Calculated properties

As measured, CrTe (P63/mmc) has a volume of 21.31 Å³/atom (diffraction). When CrTe (P4/nmm) is calculated with r2SCAN+rVV10, the volume is 26.0 Å³/atom.

When MgHfZn2 (P63/mmc) is calculated with r2SCAN meta-GGA, the formation energy is -0.09 eV/atom.

When Ta<sub>3</sub>C (C2/m) is calculated with r2SCAN meta-GGA, the density is 15.37 g/cm³, the energy above competing phases is 65 meV/atom, the cohesive energy is 8.33 eV/atom and the states at Fermi level is 0.46 per eV per atom.

When Sc2FeRh (Fm-3m) is calculated with r2SCAN meta-GGA, the formation energy is -0.46 eV/atom.

When SrCd2Te2O7 (C2) is calculated with diffusion Monte Carlo on cohesion (with LDA's fixed nodes, against r2SCAN), the correction by diffusion Monte Carlo to the cohesive energy is -0.16 eV per atom.

When SrW<sub>5</sub>Si (I4/mmm) is calculated with r2SCAN meta-GGA, the volume is 19.1 Å³/atom.

When SrLaCrTcO6 (P21) is calculated with r2SCAN+U, the largest atomic moment is 2.35 μB, the magnetisation is 0.00 T and the lead of parallel spins over the best other order is -171 meV per magnetic atom.

When HfNbSe (P4/nmm) is calculated with a learned potential, on a structure that the potential relaxed and DFT didn't, the volume by a learned potential, on a structure that it relaxed and DFT didn't is 19.97 Å³ per atom, the formation energy by a learned potential, on a structure that it relaxed and DFT didn't is -0.908 eV per atom and the energy above rivals by a learned potential, on a structure that it relaxed and DFT didn't is 47 meV per atom.

We ran the learned potential PET-MAD, at its own relaxed structure and not DFT's on SrHf<sub>2</sub>O<sub>5</sub> (Pnma) and found that its volume in a learned potential, at its own relaxed structure is 13.22 Å³ per atom, its formation energy in a learned potential, at its own relaxed structures is -3.558 eV per atom and its energy above rivals in a learned potential, at its own relaxed structures is 163 meV per atom.

When hollandite KRu<sub>4</sub>O<sub>8</sub> (double counting: following, bands: r2scan, kelvin: 600) is calculated with r2SCAN+DMFT at 600 K, paramagnetic, the paramagnet's gap by DMFT is 0.0 eV, the paramagnet's largest lasting local moment along one axis by DMFT is 0.39 μB and the largest instantaneous local moment along one axis by DMFT is 1.55 μB.

When ZrNO<sub>4</sub> (P-1) is calculated with r2SCAN+rVV10, the density is 3.90 g/cm³, the energy above competing phases is 51 meV/atom and the cohesive energy is 5.67 eV/atom.

We ran r2SCAN meta-GGA on the Co<sub>3</sub>NiAlSi<sub>3</sub> (011) surface (P2<sub>1</sub>) (no spin) and found that its surface energy is 2.18 J/m2.

When ScSn<sub>3</sub>Bi<sub>5</sub> (Pm) is calculated with r2SCAN+rVV10, the formation energy is -0.07 eV/atom.

When CrSnSeO<sub>4</sub> (P1) is calculated with r2SCAN+U+rVV10, the density is 5.50 g/cm³ and the energy above competing phases is 49 meV/atom.

We ran r2SCAN+rVV10 on Ag<sub>2</sub>Cu<sub>2</sub>O<sub>2</sub>(SeO<sub>3</sub>) (P-1) and found that its density is 6.48 g/cm³, its energy above competing phases is 59 meV/atom and its cohesive energy is 3.77 eV/atom.

When YFe4Si2 (Pnnm) is calculated with DFT (PBEsol), the density is 6.70 g/cm³, the energy above competing phases is 6 meV/atom and the states at Fermi level is 0.77 per eV per atom.

We ran r2SCAN meta-GGA on TmSc3O6 (F-43m) and found that its volume is 12.6 Å³/atom.

We ran r2SCAN+rVV10 on MnZr3N5 (P21/c) and found that its formation energy is -1.57 eV/atom.

When Ba<sub>2</sub>OSe (P4/nmm) is calculated with HSE06 hybrid DFT, the calculated band gap is 3.03 eV.

When Y<sub>2</sub>Cu<sub>5</sub>Bi (P2<sub>1</sub>/m) is calculated with r2SCAN meta-GGA, the magnetic moment is 0.00 μB/atom.

When P2Se5 (P-1) (no spin) is calculated with r2SCAN meta-GGA, the formation energy is -0.02 eV/atom.

We ran r2SCAN+rVV10 on AuSbO (P2<sub>1</sub>/c) and found that its density is 9.66 g/cm³, its energy above competing phases is 54 meV/atom, its cohesive energy is 3.91 eV/atom and its states at Fermi level is 0.13 per eV per atom.

We ran r2SCAN meta-GGA on Y<sub>2</sub>(CN<sub>2</sub>)<sub>3</sub> (C2/m) and found that its density is 3.53 g/cm³, its energy above competing phases is -217 meV/atom and its cohesive energy is 6.37 eV/atom.

When the LuCo<sub>2</sub>Zn<sub>4</sub> (211) surface (I4/mmm) is calculated with r2SCAN meta-GGA, the surface energy is 1.68 J/m2.

When (NO<sub>2</sub>)<sub>2</sub>Zr<sub>4</sub>(NO<sub>3</sub>)(PO<sub>4</sub>)<sub>2</sub>(OH)F<sub>10</sub> (P1) (start: HSE06) is calculated with GW (G₀W₀@HSE06), the calculated band gap is 7.61 eV.

We ran r2SCAN meta-GGA on TiTaMn<sub>3</sub>Co (P6<sub>3</sub>mc) (no spin) and found that its volume is 12.4 Å³/atom.

We ran r2SCAN meta-GGA on VOsSi (Pnma) and found that its volume is 13.9 Å³/atom.

We ran a learned potential, on a structure that the potential relaxed and DFT didn't on Nb<sub>2</sub>Si (Cmcm) and found that its volume by a learned potential, on a structure that it relaxed and DFT didn't is 16.49 Å³ per atom, its formation energy by a learned potential, on a structure that it relaxed and DFT didn't is -0.457 eV per atom and its energy above rivals by a learned potential, on a structure that it relaxed and DFT didn't is 182 meV per atom.

When Ni2SeS (Pmmn) is calculated with r2SCAN+rVV10, the largest atomic moment is 1.16 μB, the magnetisation is 0.00 T and the lead of parallel spins over the best other order is -193 meV per magnetic atom.

When NiFe5In6O18 (P-62m) is calculated with r2SCAN+U+rVV10 (remark: the magnetic order is undecided), the magnetic moment is 0.20 μB/atom.

When the (109) surface of Co2Be (I4/mmm) is calculated with r2SCAN meta-GGA, the surface energy is 2.59 J/m2.

We ran r2SCAN meta-GGA on TiTa<sub>2</sub>NbFe<sub>8</sub>Sn<sub>4</sub> (P4/mmm) and found that its calculated band gap is 0.00 eV.